Zn4TaNbN6 (space group C2) / PET-OMat-S (machine-learned potential) / compression modulus: 146 GPa
Fr₂PdPtH₄ (space group Amm2) / SCAN (remark: doubtful: it includes the strain energy of another functional's geometry) / ΔE_mix vs. Cmcm FrPdH₂ and Cmcm FrPtH₂: -34.62 meV/atom
InFeB2O6 (space group R-3), -2% uniaxial strain along [11-20] / HSE06 (remark: not the ground state) / average lateral strain: 0.686 %
CdPdAu6 (space group I4/mmm) / HSE06 / lowest q = 0 optical phonon frequency ν_opt (minus sign if imaginary): 56.22 1/cm
In₅Ga₂P₇ (space group R3m) / PET-OMAD-S (machine-learned potential) / heat of formation: -0.23 eV atom⁻¹
cadmium oxide (space group P6₃/mmc) / HSE06 / calculated bandgap energy: 1.07 eV; vs observed: CdO (Fm-3m): optical gap = 2.5 eV (direct)
KRhS₂ (space group P-3m1) / r2SCAN / calculated direct band gap: 1.524 eV
Na₅PS (space group P4/mmm) / HSE06 / heat of formation: -0.67 eV atom⁻¹
potassium nitrite (space group C2) / HSE06 / lowest q = 0 optical phonon frequency ν_opt (minus sign if imaginary): 74.21 1/cm
SrAl (space group Pm-3m) / HSE06 / calculated bandgap energy: 0.00 eV
CsLaSe₂O₈ (space group P-3m1) / r2SCAN (remark: without LO-TO splitting) / highest-frequency Γ mode without LO–TO splitting: 971 1/cm
orthorhombic cesium lead bromide / PBEsol / volume per atom: 36.7 Å³/atom; vs observed: volume = 39.66 Å³/atom (293 K, diffraction)
In₃AsS₃ (space group Cm) / PBEsol (remark: doubtful: the gap is so narrow that the bands may be inverted) / electron effective mass m*: 0.09 m0
NaCaAt₃ (space group P6₃/mmc), at 1 GPa / r2SCAN / volume per atom: 45.0 Å³/atom
MgCd₂Pd₃Zn₂ (space group Immm) / PET-MAD-S 1.6 (machine-learned potential) / heat of formation: -0.45 eV atom⁻¹
α-Ti (space group P63/mmc), +3% shear strain between [11-20] and [1-100] / GFN1-xTB (tight binding) / lowest q = 0 optical phonon frequency ν_opt (minus sign if imaginary): 151.2 1/cm